When SnPt₂Te₆ (space group P3̄m1, #164) is calculated with PBE+D3(BJ), the unit-cell parameter a is 4.088 angstrom, the c lattice constant is 16.18 angstrom, the density is 9.037 g/cm^3, the average nearest-neighbor distance is 2.805 angstrom, the minimum first-shell distance around Sn is 2.995 angstrom and the maximum distance from Sn to its first-shell neighbors is 2.995 angstrom. We ran GGA-PBE on La2MoSbSe2 (space group P-4m2) (at 1 GPa) and found that its unit-cell parameter a is 4.048 angstrom, its c lattice constant is 9.598 angstrom, its density is 6.900 g/cm^3, its average nearest-neighbor distance is 2.944 angstrom, its minimum first-shell distance around Sb is 2.862 angstrom and its maximum distance from Sb to its first-shell neighbors is 2.862 angstrom. When ordered W₀.₅Mo₀.₅O₃ (space group P2₁/m, #11) (under uniaxial strain of -1% in the [001] direction) is calculated with rev-vdW-DF2, the unit-cell parameter a is 3.843 angstrom, the cell length b is 3.741 angstrom, the c lattice constant is 14.07 angstrom, the density is 6.174 g/cm^3, the average nearest-neighbor distance is 1.788 angstrom and the minimum first-shell distance around Mo is 1.683 angstrom. We ran rev-vdW-DF2 on WPdS₃Se (space group P3m1, #156) and found that its unit-cell parameter a is 3.388 angstrom, its c lattice constant is 11.47 angstrom, its density is 6.777 g/cm^3, its average nearest-neighbor distance is 2.432 angstrom, its minimum first-shell distance around W is 2.450 angstrom and its maximum distance from W to its first-shell neighbors is 2.453 angstrom. We ran GGA-PBEsol on MgZn3S2Se2 (space group P3m1) (at 8 GPa) and found that its unit-cell parameter a is 3.808 angstrom, its c lattice constant is 12.48 angstrom, its density is 4.686 g/cm^3, its average nearest-neighbor distance is 2.294 angstrom, its minimum first-shell distance around Mg is 2.338 angstrom and its maximum distance from Mg to its first-shell neighbors is 2.474 angstrom. We ran GGA-PBEsol on Al₃P₂As (space group P3m1, #156) (under uniaxial strain of -1.5% in the [0001] direction) and found that its unit-cell parameter a is 3.931 angstrom, its c lattice constant is 9.451 angstrom, its density is 2.860 g/cm^3, its average nearest-neighbor distance is 2.370 angstrom, its minimum first-shell distance around Al is 2.352 angstrom and its maximum distance from Al to its first-shell neighbors is 2.436 angstrom. When β-Y₂Si₂O₇ ((100)-plane biaxial strain: -1.6%) is calculated with GGA-PBE, the unit-cell parameter a is 6.985 angstrom, the cell length b is 8.918 angstrom, the c lattice constant is 4.705 angstrom, the density is 3.995 g/cm^3, the average nearest-neighbor distance is 1.749 angstrom and the minimum first-shell distance around Y is 2.246 angstrom. In experiments on Y2Si2O7 (C2/m), a = 6.875, b = 8.97, c = 4.721 Å (powder diffraction, on the paper's own axes). In experiments on unstrained Y2Si2O7 (β, C2/m), the density is 4.02 g/cm³ (theoretical (X-ray) density). When Ga2AlNSb2 (space group I-4m2) (-2% biaxial strain in the (110) plane) is calculated with GGA-PBE, the unit-cell parameter a is 3.986 angstrom, the c lattice constant is 17.04 angstrom, the density is 5.208 g/cm^3, the average nearest-neighbor distance is 2.388 angstrom, the minimum first-shell distance around Sb is 2.604 angstrom and the maximum distance from Sb to its first-shell neighbors is 2.632 angstrom. When Sc₂GeTe₄ (space group R3m, #160) is calculated with rev-vdW-DF2, the unit-cell parameter a is 4.076 angstrom, the c lattice constant is 42.16 angstrom, the density is 5.528 g/cm^3, the average nearest-neighbor distance is 2.852 angstrom, the minimum first-shell distance around Ge is 2.789 angstrom and the maximum distance from Ge to its first-shell neighbors is 2.789 angstrom. We ran GGA-PBE on MnVN (space group I4̄m2, #119) (remark: doubtful) and found that its unit-cell parameter a is 3.994 angstrom, its c lattice constant is 7.621 angstrom, its density is 6.549 g/cm^3 and its average nearest-neighbor distance is 1.981 angstrom. We ran GGA-PBE on Si₃CGe₂ (space group I4̄m2, #119) and found that its unit-cell parameter a is 3.655 angstrom, its c lattice constant is 15.81 angstrom, its density is 3.798 g/cm^3 and its average nearest-neighbor distance is 2.213 angstrom. We ran r²SCAN on LuCu4Al8 (space group I4/mmm) (+1% biaxial strain in the (001) plane) and found that its unit-cell parameter a is 8.798 angstrom, its c lattice constant is 5.036 angstrom, its density is 5.496 g/cm^3, its average nearest-neighbor distance is 2.617 angstrom, its minimum first-shell distance around Al is 2.550 angstrom and its maximum distance from Al to its first-shell neighbors is 3.164 angstrom. We ran GGA-PBEsol on PtNiPd₂Ge₄ (space group Pm, #6) and found that its unit-cell parameter a is 5.611 angstrom, its cell length b is 3.584 angstrom, its c lattice constant is 6.076 angstrom, its density is 10.29 g/cm^3, its average nearest-neighbor distance is 2.437 angstrom and its β angle of the conventional unit cell is 90.06 °. We ran GGA-PBE on Ni₇Hf₃C₂ (space group P6₃/mmc, #194) and found that its unit-cell parameter a is 4.984 angstrom and its c lattice constant is 13.42 angstrom. We ran r²SCAN on Ti4AlSi3 (space group Pm) (-0.8% biaxial strain in the (010) plane) and found that its unit-cell parameter a is 5.021 angstrom, its cell length b is 3.679 angstrom, its c lattice constant is 6.547 angstrom, its density is 4.156 g/cm^3, its average nearest-neighbor distance is 2.493 angstrom and its minimum first-shell distance around Si is 2.408 angstrom. When Ni7Ge2Si2 (space group P3m1) is calculated with GGA-PBEsol, the unit-cell parameter a is 3.885 angstrom, the c lattice constant is 9.789 angstrom, the density is 7.947 g/cm^3, the average nearest-neighbor distance is 2.307 angstrom, the minimum first-shell distance around Ge is 2.243 angstrom and the maximum distance from Ge to its first-shell neighbors is 2.668 angstrom.